compound & symmetry & system & method & remark & volume per atom [Å³ per atom] & experiment \\
\hline
iron selenide & P4/nmm, #129 & - & rev-vdW-DF2 & doubtful & 18.1 & volume 19.68 Å³/atom (293 K, diffraction) \\
LiFePO4 & Pnma & -1% biaxial strain in the (001) plane & PBEsol & - & 10.1 & unstrained LiFePO4 (Pnma): volume 10.41 Å³/atom (diffraction) \\
Si8CGe7 & C2, #5 & biaxial ε∥ = +1.5%, (001) plane & PBEsol & - & 20.0 & - \\
Zr2V2GeSi & P4mm & - & SevenNet-l3i5 (machine-learned potential) & - & 16.8 & - \\
chalcopyrite copper indium diselenide & I-42d, #122 & uniaxial strain ∥ [110]: +1.6% & PBEsol & - & 24.2 & unstrained CuInSe2 (I-42d): volume 24.29 Å³/atom (diffraction) \\
KCdI3 & Pm-3m, #221 & 8 GPa & CHGNet 0.3.0 (machine-learned potential) & - & 33.5 & - \\
TaMoPt2Se8 & P-6m2, #187 & uniaxial strain ∥ [1-100]: +1.6% & rev-vdW-DF2 & - & 21.4 & - \\
Hf3Ta2S6Se4 & P3m1, #156 & biaxial ε∥ = +2.4%, (0001) plane & PBE+D3(BJ) & - & 22.1 & - \\
YAlS3 & P63/mmc & at 2.5 GPa & r2SCAN & - & 21.3 & - \\
MgAl2ZrO6 & R32, #155 & - & PBE & - & 9.7 & - \\
LaAgCu & P-6m2, #187 & - & PBE & - & 23.2 & - \\
Cs2RbI3 & I4/mmm, #139 & uniaxial strain ∥ [001]: -1.5% & MACE-MPA-0+D3(BJ) (machine-learned potential) & - & 52.6 & - \\
Co4B3 & C2/c & - & PET-OMat-S (machine-learned potential) & - & 8.3 & - \\
NbVO5 & Cc & +4.5% uniaxial strain along [001] & PET-OMat-S (machine-learned potential) & - & 12.2 & - \\
TaTi2C2Si & P3m1, #156 & - & PBEsol & - & 12.1 & - \\
Ga2In2AsSb3 & Pm, #6 & biaxial ε∥ = -1%, (100) plane & LDA & - & 28.8 & - \\
K6NbVSe8 & R3 & - & PBE & - & 33.3 & - \\
ZrTi2N3 & I4/mmm & -3% uniaxial strain along [100] & PBEsol & - & 10.1 & - \\
Ni & Fm-3m & - & revPBE & - & 11.1 & volume 10.94 Å³/atom (293 K, diffraction) \\
TiRuFe2O6 & R3, #146 & - & PBE & - & 10.5 & - \\
manganese telluride & P63/mmc, #194 & 4 GPa & MACE-MPA-0 (machine-learned potential) & doubtful: it relaxed to a cell whose proportions differ from the given one's by over 8% & 20.9 & MnTe (P63/mmc) at ambient pressure: volume 25.20 Å³/atom (diffraction) \\
anatase-type zirconia & I41/amd, #141 & - & PET-MAD-S 1.6 (machine-learned potential) & - & 14.4 & ZrO2 (P21/c): volume 11.88 Å³/atom (diffraction) \\
Ni2NH & P-4m2, #115 & - & PET-MAD-S 1.6 (machine-learned potential) & - & 8.4 & - \\
RuCuAl2 & P4/mmm, #123 & biaxial ε∥ = -2%, (100) plane & PET-OMat-S (machine-learned potential) & - & 13.1 & - \\
Ti2NBr & P-6m2, #187 & - & PBEsol & - & 13.1 & - \\
Ge3Si3N8 & Imm2 & -1.5% uniaxial strain along [100] & PET-OMat-S (machine-learned potential) & - & 9.2 & - \\
Li2Sb2O3Te3 & R3, #146 & uniaxial strain ∥ [0001]: -1% & PET-OMat-S (machine-learned potential) & - & 21.4 & - \\
GaAlSb2 & P-4m2 & - & PBE & - & 30.1 & - \\
B2NAs & P-6m2 & - & LDA & - & 12.8 & - \\
ordered W0.75Mo0.25S2 & P-6m2, #187 & - & vdW-DF-cx & - & 17.7 & - \\
BiRuO3 & R3c, #161 & biaxial ε∥ = +1.5%, (0001) plane & PBE & - & 12.4 & - \\
Lu2GaAlO6 & R3, #146 & - & MACE-MPA-0 (machine-learned potential) & - & 11.0 & - \\